Calculated properties

* delta′-NbN in P63/mmc, No. 194: HSE12 density of electronic states g(E) within roughly 0.4 eV on either side of the Fermi level 0.202 states/eV per atom
* GeS in P3m1, No. 156, two-dimensional structure, N = 2 layers: DFT (LDA) (remark: doubtful) ionization energy 6.24 eV; vs observed: GeS (orthorhombic (GeS-type, Pnma)): ionisation energy 5.7 eV (photoemission)
* Al3InPAs3 in R3m, No. 160: HISS theoretical Eg^dir 2.827 eV
* ordered TaW0.2Mo0.8 in P4/mmm, No. 123, (110) surface, 9.0 Å thin film: DFT-PBEsol E_vac − EF 4.70 eV
* RuCaB in P4/nmm, No. 129: r²SCAN+SOC density of electronic states g(E) within roughly 0.2 eV on either side of the Fermi level 0.523 states/eV per atom
* PtCoF6 in P-31c, No. 163, Cr incorporated on the Co sublattice (Cr_Co), 25% Cr doping: r²SCAN+rVV10 M_tot per cell 11 μB, highest spin moment of any atom 2.688 μB
* Cu3Pt2Ir2 in P-1, No. 2: DFT-r2SCAN volume per atom 13.6 Å^3/atom
* NiLaGe in P63/mmc, No. 194, neutral La vacancy (V_La), supercell size: 24 atoms: DFT-PBEsol density of electronic states g(E) within roughly 0.4 eV on either side of the Fermi level 0.950 states/eV per atom
* Hf2Nb2CN2 in Imm2, (010) surface, 11.2 Å film: DFT-r2SCAN density of electronic states g(E) within roughly 0.2 eV on either side of the Fermi level 0.426 states/eV per atom
* PtNbSi2 in P4/nmm, No. 129: PET-OMat-S (machine-learned potential) volume per atom 15.6 Å^3/atom
* Al11Cu5 in P4mm, No. 99, Cd incorporated on the Al sublattice (Cd_Al) (site 7 of 7), 9.09% Cd doping: AM05 density of electronic states g(E) within roughly 0.4 eV on either side of the Fermi level 0.342 states/eV per atom
* GaTiSr2O6 in Fm-3m, No. 225: HSE12s density of electronic states g(E) within roughly 0.4 eV on either side of the Fermi level 0.463 states/eV per atom
* NbTi3Zr2N6 in P3m1, No. 156, neutral Nb-on-Zr antisite defect (Nb_Zr) (site 2 of 2), supercell size: 48 atoms, reference: pure elements: MACE-MPA-0 (machine-learned potential) formation energy E_f 1.39 eV
* Ag3CuSc2 in P4mm, No. 99: HSEsol density of electronic states g(E) within roughly 0.4 eV on either side of the Fermi level 0.299 states/eV per atom
* BiCuCa in Pnma, No. 62, (010) surface, 9.2 Å thin film: DFT-HSE06 theoretical energy band gap 0.28 eV
* In6N2P3As in Cm, No. 8, neutral In vacancy (V_In) (site 2 of 4), supercell size: 36 atoms, reference: pure elements: DFT (LDA) (remark: doubtful: it includes the strain energy of another functional's geometry) formation energy E_f 2.59 eV